DFT results

MACE-MPA-0 (machine-learned potential) run on GeSi3C6 in Cm, (001) plane strained biaxially by +2% (remark: doubtful: this method may have relaxed the cell to another structure than the given one) finished: strain energy = 4.703 meV per atom, mean in-plane stress σ∥ (positive = tensile) = 3.518 GPa
HSE06@PBE run on double perovskite WCa3O6, (001) plane strained biaxially by +0.8% finished: calculated Eg = 4.94 eV [experiment: unstrained WCa3O6 (P21/c): band gap = 3.6 eV (powder, diffuse reflectance)]
PBEsol run on NbMoN2 in P3m1 finished: density ρ = 7.338 g cm⁻³, average nearest-neighbor distance ⟨dNN⟩ = 1.951 Å, lattice parameter a = 3.092 Å, c-axis lattice parameter = 5.928 Å, average distance from the Mo site to its 4 nearest neighbors = 2.014 Å
HSE06@PBE run on GeHf5N8 in F-43m finished: calculated Eg = 1.84 eV